Computed values

At the LAK level, ErCl$_3$ (No. 12) (remark: 4f levels left out) shows a calculated minimum vertical gap between the valence and conduction bands of 5.52 eV.
At the DD-RSH-CAM with spin-orbit coupling level, LiNbO3-type LiTaO$_3$ (structure from r2SCAN relaxation) shows a calculated minimum vertical gap between the valence and conduction bands of 6.50 eV. When it is measured, the smallest direct gap is 4.9 eV (298 K).
At the HSEsol level, monoclinic CuO (C2/c) shows a calculated minimum vertical gap between the valence and conduction bands of 2.72 eV.
At the hybrid DFT (HSE06) level, triclinic TlSbS$_2$ (using the r2SCAN-rVV10 relaxed structure) shows a calculated minimum vertical gap between the valence and conduction bands of 1.88 eV. In the lab, it shows a smallest direct gap of 1.69 eV (300 K, reflectivity).
According to LC-ωPBE, c-Zr3N4 (I-43d) (on the r2SCAN structure) has a calculated minimum vertical gap between the valence and conduction bands of 6.31 eV. Experiment gives it a band gap of 1.6 eV (cubic (c-Zr3N4)).
At the HSE06, corrected for spin-orbit coupling level, half-Heusler HfPdSn (No. 216) shows a calculated minimum vertical gap between the valence and conduction bands of 1.56 eV.
According to HSE06 with spin-orbit coupling, NaSb (No. 14) (using the r2SCAN-rVV10 relaxed structure) has a calculated minimum vertical gap between the valence and conduction bands of 1.08 eV. Measurements on it find a band gap of 0.82 eV.
According to DFT-PBE, perite PbBiO$_2$Cl has a calculated minimum vertical gap between the valence and conduction bands of 2.17 eV. In experiments on it, the optical gap is 2.45 eV (at an unstated temperature, by diffuse reflectance, on a powder).
At the HSE06, corrected for spin-orbit coupling level, CsInTe$_2$ (No. 15) shows a calculated minimum vertical gap between the valence and conduction bands of 1.96 eV.
According to HSEsol, MnV2O4 (Fd-3m) has a calculated minimum vertical gap between the valence and conduction bands of 2.48 eV.
According to r2SCANh, Na2O (Fm-3m) has a calculated minimum vertical gap between the valence and conduction bands of 3.41 eV.
According to vdW-DF-cx, diaoyudaoite (NaAl$_{11}$O$_{17}$) has a calculated minimum vertical gap between the valence and conduction bands of 4.63 eV. In the lab, NaAl11O17 (P63/mmc) shows a band gap of 6.0 eV (β-alumina).
According to r2SCAN0, barite-type PbSO$_4$ has a calculated minimum vertical gap between the valence and conduction bands of 7.05 eV.
According to G0W0@HSE06, chalcopyrite MgSiP$_2$ (structure from r2SCAN relaxation) has a calculated minimum vertical gap between the valence and conduction bands of 2.49 eV. As measured, it has a band gap of 2.34 eV (chalcopyrite, UV-vis-NIR transmittance).
At the QSGW level, β-Ga$_2$Se$_3$ (structure from r2SCAN relaxation) shows a calculated minimum vertical gap between the valence and conduction bands of 2.88 eV. In experiments on it, the band gap is 1.98 eV (β, 300 K, electrical).
At the r2SCAN0 level, orthorhombic Ag$_2$CrO$_4$ (structure from r2SCAN relaxation) shows a calculated minimum vertical gap between the valence and conduction bands of 3.46 eV.
According to hybrid DFT (HSE06), SiI$_4$ (No. 205) has a calculated minimum vertical gap between the valence and conduction bands of 4.01 eV.
At the HISS level, KYbSiS$_4$ (No. 4) (structure from r2SCAN relaxation) shows a calculated minimum vertical gap between the valence and conduction bands of 2.66 eV.
According to PBE0, Ba$_8$Sn$_4$S$_{15}$ (No. 29) (using the r2SCAN-rVV10 relaxed structure) has a calculated minimum vertical gap between the valence and conduction bands of 3.55 eV. Experimentally, Ba8Sn4S15 (Pca21) has a band gap of 2.31 eV (orthorhombic).
According to hybrid DFT (HSE06), tetragonal CsAuCl$_3$ perovskite (No. 139) has a calculated minimum vertical gap between the valence and conduction bands of 1.90 eV.
According to DFT-PBEsol, SmBiW$_2$O$_9$ (No. 62) (remark: 4f levels left out) has a calculated minimum vertical gap between the valence and conduction bands of 3.14 eV.
At the DFT (LDA) level, KV$_2$O$_4$(IO$_3$)$_3$ (No. 46) shows a calculated minimum vertical gap between the valence and conduction bands of 1.34 eV.
At the HSE06+D3 level, Rb$_2$CuVS$_4$ (No. 70) shows a calculated minimum vertical gap between the valence and conduction bands of 2.63 eV.
At the B3LYP level, wolframite InTaO4 (P2/c) (on the r2SCAN structure) shows a calculated minimum vertical gap between the valence and conduction bands of 5.78 eV.